| formula | space group | system | theory | remark | result | lab value |
|---|---|---|---|---|---|---|
| Ca3Al3SbSi2O14 | P321 | - | hybrid DFT (HSE06) | - | computed smallest valence-to-conduction band separation at the same k-point 6.13 eV | - |
| ScVO3 | #73 | - | r2SCAN+U | the magnetic order is undecided | magnetization M 0.40 μB/atom | - |
| SrHfSiO5 | #15 | - | BSE on r2SCAN | - | O K-edge XLD 1.07 Mb; BSE core-exciton binding energy of the first O K-edge peak -3.1 eV | - |
| Y2HfO5 | #63 | - | r2SCAN+rVV10 | - | enthalpy of formation -3.86 eV/atom | - |
| tetradymite (Bi2Te2S) | R-3m | - | AMSET without the carriers' screening of phonons (r2SCAN's bands fitted to HSE06's, with spin-orbit coupling) | - | thermoelectric power from AMSET for 10¹⁹ holes/cm³ at 600 K 170 μV/K; inverse hole lifetime due to polar phonons in the impurity-free crystal at 600 K 133.6 per ps | - |
| YNiSb | #216 | temperature: 300 | DFT (r2SCAN) | - | lattice thermal conductivity along the most conductive direction at room temperature (BTE, r2SCAN) 9.10 W/(m K); isotopically pure average lattice thermal conductivity at room temperature (r2SCAN, BTE) 9.33 W/(m K); four-phonon contribution to the total scattering rate of heat-carrying phonons at room temperature (BTE, r2SCAN) 12.0 %; r2SCAN BTE mean free path Λ_50 at 50% thermal conductivity accumulation at room temperature 23.8 nm; phononic thermal conductivity κ_ph parallel to the crystallographic a axis at room temperature from the BTE at the r2SCAN level 9.10 W/(m K); κ_L along b at room temperature (r2SCAN, phonon BTE) 9.10 W/(m K) | thermal conductivity 2.3 W/(m K) (300 K, lattice part) |
| Pm3Tm | #194 | - | DFT (r2SCAN) | - | elastic shear modulus 22 GPa; Young's modulus of elasticity 54 GPa | - |
| K3Tl3Bi2 | #63 | - | DFT (r2SCAN) | - | volume per atom 38.2 Å^3/atom | - |
| TaW2 | #139 | - | DFT (r2SCAN) | - | volume per atom 16.5 Å^3/atom | - |
| Dy6TlSi2 | P-62m | - | DFT (r2SCAN) | 4f moments left out | largest atom-resolved magnetic moment 0.41 μB; saturation magnetization 0.24 T; magnitude of the spin polarization at the Fermi level 91 %; energy advantage of parallel spin alignment over the best alternative arrangement 18 meV per magnetic atom | - |
| GeVO4 | #109 | - | HSE06, on the structure from r2SCAN+U, of the electrons alone, at long wavelengths | - | n (HSE06) 2.354; birefringence at the HSE06 level 0.041 | - |
| lead squarate (PbC4O4) | #140 | (100)-oriented surface | r2SCAN+rVV10 | - | surface formation energy 0.41 J m⁻² | - |
| TlPb4Se5 | I4/m | - | DFT (r2SCAN) | - | Fermi velocity (RMS average) 4.71 10⁵ m/s | - |
| HgTi5S8 | #12 | - | G0W0@r2SCAN | - | Fermi-level band narrowing in r2SCAN-based single-shot GW -2 %; occupied bandwidth from G₀W₀ on top of r²SCAN 7.02 eV; quasiparticle residue Z_F at the Fermi surface in G₀W₀ starting from r2SCAN 0.61 | - |
| Sc5HfN4 | #12 | - | DFT (r2SCAN) | - | bulk elastic modulus 154 GPa | - |
| Ba2CaBi2 | Cmc21 | - | DFT (r2SCAN) | - | volume per atom 44.3 Å^3/atom | - |
| Ba2TiO4 | P21/c | - | Boltzmann equation in r2SCAN | - | fraction of the phonon thermal conductivity carried by interband tunneling at room temperature (r2SCAN BTE) 29.37 %; max-to-min anisotropy ratio of the phonon thermal conductivity at room temperature from r²SCAN BTE calculations 1.48; smallest eigenvalue of the κ_L tensor at room temperature (r2SCAN-BTE) 1.05 W/(m K); mean relative spectral width of the phonon modes at room temperature from Boltzmann transport theory at the r²SCAN level 4.85 %; directionally averaged lattice contribution to the thermal conductivity at room temperature (DFT, r2SCAN) 1.25 W/(m K) | - |
| KGaSb4 | Pnma | - | hybrid DFT (HSE06) | - | valence-band N_v*K* at the HSE06 level 1.2; HSE06 hole effective mass along the lightest direction 0.21 mₑ; maximum effective mass of holes over all directions with the HSE06 hybrid functional 0.78 mₑ; min[E_VB1(k) − E_VB2(k)] for the top two valence bands near the VBM (HSE06) 0.08 eV; assured HSE06 complexity factor for holes 1.2; assured hole density-of-states effective mass (HSE06) 0.45 mₑ | - |
| K3ThF7 | #8 | - | G0W0@r2SCAN | - | computed smallest vertical QP gap minus fundamental QP gap (G₀W₀ without e–h interaction) 0.07 eV | - |
| Ba4Cu2O7 | C2/m | temperature: 900, bands: hse06, carriers: electrons, doping: 19 | AMSET without the carriers' screening of phonons (r2SCAN's bands fitted to HSE06's, with spin-orbit coupling) | - | AMSET thermopower at n = 10¹⁹ cm⁻³ and T = 900 K -518 μV/K; AMSET power factor at 900 K and optimal electron doping 0.7 μW/(cm K²); maximum n-type power factor along the best axis at 900 K (AMSET) 1.9 μW/(cm K²); n-type power factor anisotropy at 900 K (AMSET, best-axis peak over worst-axis value at the same doping) 28.3; maximum n-type thermoelectric figure of merit at 900 K for an assumed κ_L 0.07 | - |
| (100) defect chalcopyrite zinc aluminum telluride surface | - | - | r2SCAN+rVV10 | - | surface formation energy 0.56 J m⁻² | - |
| Ta2Co3Si | #194 | - | DFT (r2SCAN) | the magnetic order is undecided | magnetization M 0.07 μB/atom | - |
| CaMgF4 | #15 | - | r2SCAN+rVV10 | - | volume per atom 12.0 Å^3/atom | - |
| Hg3Tl3S | #11 | - | DFT (r2SCAN) | - | elastic shear modulus 6 GPa; Young's modulus of elasticity 17 GPa | - |
| Cd6MnO8 | #225 | - | Boltzmann equation in r2SCAN+U | without scattering by spins | lattice thermal conductivity anisotropy κ_max/κ_min at room temperature (r2SCAN+U, BTE) 1.00; lattice thermal conductivity along the least conductive direction at room temperature (BTE, r2SCAN+U) 5.03 W/(m K); isotropically averaged lattice contribution to the thermal conductivity at room temperature (DFT+U, r2SCAN functional) 5.03 W/(m K) | - |
| VAs6O12 | #148 | - | r2SCAN, with independent particles | - | extinction coefficient κ of the film at a wavelength of 365 nm 1.02; refractive index n of the film at 365 nm 2.08 | - |
| Nb3B2 | P4/mbm | - | r2SCAN+rVV10 | - | enthalpy of formation -0.73 eV/atom | - |
| Ba4RuO6 | R-3c | (01-12) surface | DFT (r2SCAN) | - | surface formation energy 0.85 J m⁻² | - |
| calcium orthogermanate (Ca2GeO4) | #62 | (100)-oriented surface | DFT (r2SCAN) | - | IP 4.77 eV | - |
| SrCd3O4 | #44 | - | DFT (r2SCAN) | - | enthalpy of formation -1.61 eV/atom | - |
| wulfenite (lead molybdate) | - | - | DFT (r2SCAN) | - | phononic thermal conductivity κ_ph parallel to the crystallographic a axis at room temperature from the BTE at the r2SCAN level 1.40 W/(m K); κ_L along b at room temperature (r2SCAN, phonon BTE) 1.40 W/(m K); c-axis κ_lat at room temperature from first-principles Boltzmann transport (r²SCAN) 1.24 W/(m K); r2SCAN BTE mean free path Λ_50 at 50% thermal conductivity accumulation at room temperature 4.2 nm; isotopically pure average lattice thermal conductivity at room temperature (r2SCAN, BTE) 1.35 W/(m K); four-phonon contribution to the total scattering rate of heat-carrying phonons at room temperature (BTE, r2SCAN) 15.7 % | thermal conductivity 1.5 W/(m K) (295 K, quoted from Pinnow et al.), thermal conductivity 1.5 W/(m K) (along c) |
| GeSiTe3 | #162 | - | vdW-DF-cx | - | computed VBM–CBM gap 0.00 eV | - |